Computed values

r2SCAN run on Sn15MoGe8Si8 [C2] finished: volume = 27.7 Å^3/atom
r2SCAN run on TiSi [Pnma], (310) surface finished: WF = 4.44 eV
r2SCAN+rVV10 run on magnesium tin telluride Mg30SnTe32 [P-43m] finished: G = 13 GPa, elastic modulus (E) = 34 GPa
r2SCAN run on gallium aluminum nitride GaAl3N4 [Cm] finished: compression modulus = 208 GPa
HSE06 run on cadmium beryllium telluride CdBeTe2 [P41212] finished: theoretical minimum direct band gap = 2.45 eV
r2SCAN run on Bi3Ca2Sr2K3F20(111) surface [Cmmm] finished: surface energy γ = 0.45 J/m^2
r2SCAN run on zirconium niobium germanide Zr2NbGe2 [Cmmm] finished: theoretical bandgap = 0.00 eV
r2SCAN run on IrTi6Hf16AsO48 [Cmmm] finished: volume = 11.8 Å^3/atom
r2SCAN+rVV10 run on Cd3ZnO4 [Pmn21] finished: compression modulus = 145 GPa
r2SCAN run on orthorhombic cobalt ditelluride(010) surface [Pnnm] finished: WF = 4.66 eV
PBEsol run on Ta-Re compound Ta3Re [Fm-3m] finished: mean specific surface energy of the Wulff polyhedron = 3.07 J/m^2, flatness of the minimum-surface-energy crystal shape = 1, Wulff shape elongation = 1, Wulff crystal sphericity = 0.95, energy of formation for a particle 5 nanometres in size = 0.183 eV atom⁻¹
r2SCAN+rVV10 run on Hg2K12AsTe5 [R-3m] finished: enthalpy of formation = -1.00 eV atom⁻¹
r2SCANh run on La16In14SnRuO48 [P1] finished: volume = 13.9 Å^3/atom
r2SCAN+rVV10 run on B3ON2F [Cc] finished: mass density = 2.30 g/cc, energy above the lowest-energy combination of other phases = 31 meV per atom, atomisation energy per atom = 6.58 eV atom⁻¹
r2SCAN run on barium lead hafnium oxide Ba2PbHfO6 [Fm-3m] finished: compression modulus = 147 GPa
r2SCANh run on Dion–Jacobson rubidium lanthanum tantalate finished: enthalpy of formation = -3.22 eV atom⁻¹
HSE06 run on Be2SeS [P63mc] finished: theoretical bandgap = 3.95 eV
r2SCAN run on Sc-Hf-Ir-Au compound Sc2HfIr2Au2 [I4/mmm] finished: G = 50 GPa, elastic modulus (E) = 137 GPa
r2SCAN run on hafnium gold nitride Hf11Au6N6 [Pmmn] finished: mean linear thermal expansion coefficient at 300 K within the full quasi-harmonic approximation (r2SCAN) = 8.7 10⁻⁶/K, degree of cancellation of the positive thermal expansivity contribution by negative-γ phonon modes at T = 300 K (r2SCAN meta-GGA) = 0.00 %
r2SCAN+D4 run on germanium dibromide (GeBr2) [P-3m1] finished: volume = 29.7 Å^3/atom [experiment: GeBr2 (P21/c): volume = 30.49 Å³/atom (diffraction)]
r2SCAN run on LiAsTeO6(0001) surface [P-31c] finished: VBM depth below vacuum = 7.89 eV
DD-r2SCANH with spin-orbit coupling run on CuSr2AsTe [P63/mmc] finished: excess of the smallest direct bandgap over the fundamental bandgap at the DD-r2SCANH level = 0.27 eV
r2SCAN run on CdAl2SiP4 [Cmc21], neutral Cd vacancy, Cd-rich finished: defect formation enthalpy ΔHf = 3.16 eV
r2SCAN run on TiFeSi2 [Pbam], (100) surface finished: WF = 4.04 eV